Within r²SCAN, rhombohedral Ga<sub>4</sub>InAs<sub>2</sub>Sb<sub>3</sub> (R3m) (+1.5% strain along [0001], no Poisson relaxation) is found to have a min. optical phonon freq. at Γ (imag. as negative) of 34.73 cm⁻¹.

monoclinic SnTiO<sub>3</sub> (tin titanium oxide) (P2<sub>1</sub>/m) (under biaxial strain of -2.4% in the (010) plane) was studied in DSH, where its calculated E<sub>g</sub> equals 3.50 eV. When unstrained SnTiO3 (R-3) is measured, the band gap is 1.82 eV (powder, diffuse reflectance).